DFT results

compound, symmetry, method, result, experimental value
Li6BeZrF12, "I4_1/amd, #141", r2SCAN shifted to the HSE06 gap, n(0) 1.43; electronic dielectric constant 2.05; refractive index at 589 nm 1.44; optical anisotropy Δn in the long-wavelength limit 0.007; 589 nm birefringence 0.007; Abbe coefficient 100, -
O'3-NaNiO2, C2/m, r2SCAN+U shifted to the HSE06 gap, n(0) 2.23; electronic dielectric constant 4.97; refractive index at 589 nm 2.42; optical anisotropy Δn in the long-wavelength limit 0.527; 589 nm birefringence 0.623; photon energy hν at the 1 per micron onset of direct absorption 2.54 eV, -
CuMn2V3(PO4)6, "P1, #1", r2SCAN+U shifted to the HSE06 gap, n(0) 1.88; electronic dielectric constant 3.53; refractive index at 589 nm 1.98; optical anisotropy Δn in the long-wavelength limit 0.052; 589 nm birefringence 0.100; photon energy hν at the 1 per micron onset of direct absorption 2.39 eV, -
LiNbTe3O12, "P2, #3", r2SCAN shifted to the HSE06 gap, n(0) 1.96; electronic dielectric constant 3.84; refractive index at 589 nm 2.01; optical anisotropy Δn in the long-wavelength limit 0.092; 589 nm birefringence 0.097; Abbe coefficient 29, -
RbAg2NbCl8, "P-1, #2", r2SCAN+rVV10 shifted to the HSE06 gap, n(0) 2.23; electronic dielectric constant 4.96; refractive index at 589 nm 2.06; optical anisotropy Δn in the long-wavelength limit 0.362; 589 nm birefringence 0.489; photon energy hν at the 1 per micron onset of direct absorption 1.04 eV, -
Ba3CaSe4, "P4/mmm, #123", r2SCAN+rVV10 shifted to the HSE06 gap, n(0) 2.21; electronic dielectric constant 4.88; refractive index at 589 nm 2.34; optical anisotropy Δn in the long-wavelength limit 0.006; 589 nm birefringence 0.008; photon energy hν at the 1 per micron onset of direct absorption 2.95 eV, -
PbNbF7, "P2_1/m, #11", r2SCAN shifted to the HSE06 gap, n(0) 1.73; electronic dielectric constant 2.99; refractive index at 589 nm 1.75; optical anisotropy Δn in the long-wavelength limit 0.013; 589 nm birefringence 0.014; Abbe coefficient 46, -
BaSO3, "Pm, #6", r2SCAN shifted to the HSE06 gap, n(0) 1.73; electronic dielectric constant 3.01; refractive index at 589 nm 1.76; optical anisotropy Δn in the long-wavelength limit 0.049; 589 nm birefringence 0.052; Abbe coefficient 51, -
CdRuO4, "P2/c, #13", r2SCAN shifted to the HSE06 gap, n(0) 3.36; electronic dielectric constant 11.3; refractive index at 589 nm 3.34; optical anisotropy Δn in the long-wavelength limit 0.425; 589 nm birefringence 1.657; photon energy hν at the 1 per micron onset of direct absorption 1.33 eV, -
RbBa2IO6, "R-3, #148", r2SCAN shifted to the HSE06 gap, n(0) 1.81; electronic dielectric constant 3.26; refractive index at 589 nm 1.83; optical anisotropy Δn in the long-wavelength limit 0.011; 589 nm birefringence 0.012; Abbe coefficient 48, -
InAsO4, Pnma, r2SCAN shifted to the HSE06 gap, n(0) 1.80; electronic dielectric constant 3.22; refractive index at 589 nm 1.82; optical anisotropy Δn in the long-wavelength limit 0.041; 589 nm birefringence 0.040; Abbe coefficient 40, -
33R-SiC, "R3m, #160", r2SCAN shifted to the HSE06 gap, n(0) 2.50; electronic dielectric constant 6.24; refractive index at 589 nm 2.57; optical anisotropy Δn in the long-wavelength limit 0.035; 589 nm birefringence 0.043; Abbe coefficient 31, "SiC (3C, F-43m): electronic permittivity = 6.52 (300 K); SiC (6-layer polytype, P63mc): size of the birefringence = 0.043 (at 589 nm, Thibault's sodium-light value); SiC (hexagonal, P63mc): refractive index = 2.68 (single crystal, at 495.9 nm, 298 K)"
ThTi2O6, C2/c, r2SCAN shifted to the HSE06 gap, n(0) 2.19; electronic dielectric constant 4.78; refractive index at 589 nm 2.25; optical anisotropy Δn in the long-wavelength limit 0.127; 589 nm birefringence 0.140; Abbe coefficient 28, -
KBiBeF6, "P2_1/m, #11", r2SCAN shifted to the HSE06 gap + SOC, n(0) 1.60; electronic dielectric constant 2.55; refractive index at 589 nm 1.62; optical anisotropy Δn in the long-wavelength limit 0.019; 589 nm birefringence 0.020; Abbe coefficient 43, -
CsNa(ClO4)2, "R-3m, #166", r2SCAN shifted to the HSE06 gap, n(0) 1.57; electronic dielectric constant 2.46; refractive index at 589 nm 1.58; optical anisotropy Δn in the long-wavelength limit 0.006; 589 nm birefringence 0.006; Abbe coefficient 78, -
Ca4CoO6, "R-3c, #167", r2SCAN+U shifted to the HSE06 gap, n(0) 2.14; electronic dielectric constant 4.56; refractive index at 589 nm 2.26; optical anisotropy Δn in the long-wavelength limit 0.028; 589 nm birefringence 0.035; Abbe coefficient 10, -
CsNa2SbS4, "I-42m, #121", r2SCAN+rVV10 shifted to the HSE06 gap, n(0) 1.98; electronic dielectric constant 3.92; refractive index at 589 nm 2.06; optical anisotropy Δn in the long-wavelength limit 0.025; 589 nm birefringence 0.027; Abbe coefficient 17, -
CdNpTiO6, "P-31c, #163", r2SCAN shifted to the HSE06 gap, n(0) 2.21; electronic dielectric constant 4.87; refractive index at 589 nm 2.28; optical anisotropy Δn in the long-wavelength limit 0.265; 589 nm birefringence 0.298; Abbe coefficient 22, -
Ga3O3(PO4), "R3m, #160", r2SCAN shifted to the HSE06 gap, n(0) 1.73; electronic dielectric constant 3.01; refractive index at 589 nm 1.75; optical anisotropy Δn in the long-wavelength limit 0.008; 589 nm birefringence 0.009; Abbe coefficient 61, -
GdAt3, "R-3, #148", r2SCAN+rVV10 shifted to the HSE06 gap, n(0) 2.17; electronic dielectric constant 4.70; refractive index at 589 nm 2.27; optical anisotropy Δn in the long-wavelength limit 0.021; 589 nm birefringence 0.029; Abbe coefficient 16, -
Cs3TbY2S6, C2/m, r2SCAN+rVV10 shifted to the HSE06 gap, n(0) 2.17; electronic dielectric constant 4.70; refractive index at 589 nm 2.27; optical anisotropy Δn in the long-wavelength limit 0.052; 589 nm birefringence 0.065; Abbe coefficient 16, -
MnTe2O5, "Pbcn, #60", r2SCAN+U shifted to the HSE06 gap, n(0) 2.07; electronic dielectric constant 4.29; refractive index at 589 nm 2.15; optical anisotropy Δn in the long-wavelength limit 0.026; 589 nm birefringence 0.022; Abbe coefficient 18, -
Li2CdSnS4, Pmn21, r2SCAN shifted to the HSE06 gap, n(0) 2.17; electronic dielectric constant 4.69; refractive index at 589 nm 2.27; optical anisotropy Δn in the long-wavelength limit 0.012; 589 nm birefringence 0.015; Abbe coefficient 14, -
LiAgCaCl4, Imma, r2SCAN shifted to the HSE06 gap, n(0) 1.72; electronic dielectric constant 2.97; refractive index at 589 nm 1.75; optical anisotropy Δn in the long-wavelength limit 0.039; 589 nm birefringence 0.043; Abbe coefficient 41, -
Li2CdCoF6, R3, r2SCAN+U shifted to the HSE06 gap, n(0) 1.51; electronic dielectric constant 2.29; refractive index at 589 nm 1.52; optical anisotropy Δn in the long-wavelength limit 0.012; 589 nm birefringence 0.012; Abbe coefficient 68, -
C24H10F10Hg, "P-1, #2", r2SCAN+rVV10 shifted to the HSE06 gap, n(0) 1.80; electronic dielectric constant 3.25; refractive index at 589 nm 1.86; optical anisotropy Δn in the long-wavelength limit 0.498; 589 nm birefringence 0.574; Abbe coefficient 18, -
SrNiF4, "Cmcm, #63", r2SCAN+U shifted to the HSE06 gap, n(0) 1.51; electronic dielectric constant 2.28; refractive index at 589 nm 1.52; optical anisotropy Δn in the long-wavelength limit 0.020; 589 nm birefringence 0.021; Abbe coefficient 73, -
RbLiCdTe2, "I-4m2, #119", r2SCAN+rVV10 shifted to the HSE06 gap, n(0) 2.38; electronic dielectric constant 5.68; refractive index at 589 nm 2.61; optical anisotropy Δn in the long-wavelength limit 0.025; 589 nm birefringence 0.057; photon energy hν at the 1 per micron onset of direct absorption 2.39 eV, -
Ac4O2Se3F2, "P-3m1, #164", r2SCAN shifted to the HSE06 gap, n(0) 2.20; electronic dielectric constant 4.84; refractive index at 589 nm 2.28; optical anisotropy Δn in the long-wavelength limit 0.064; 589 nm birefringence 0.072; Abbe coefficient 20, -
K2SrNpCl8, "P2/m, #10", r2SCAN+rVV10 shifted to the HSE06 gap, n(0) 1.77; electronic dielectric constant 3.14; refractive index at 589 nm 1.83; optical anisotropy Δn in the long-wavelength limit 0.045; 589 nm birefringence 0.066; photon energy hν at the 1 per micron onset of direct absorption 2.64 eV, -
Rb3YNp2Te6, "C2/m, #12", r2SCAN+rVV10 shifted to the HSE06 gap, n(0) 2.48; electronic dielectric constant 6.16; refractive index at 589 nm 3.05; optical anisotropy Δn in the long-wavelength limit 0.276; 589 nm birefringence 0.975; photon energy hν at the 1 per micron onset of direct absorption 1.98 eV, -
Fr2CaCl4, "I4/mmm, #139", r2SCAN+rVV10 shifted to the HSE06 gap, n(0) 1.65; electronic dielectric constant 2.72; refractive index at 589 nm 1.67; optical anisotropy Δn in the long-wavelength limit 0.006; 589 nm birefringence 0.006; Abbe coefficient 48, -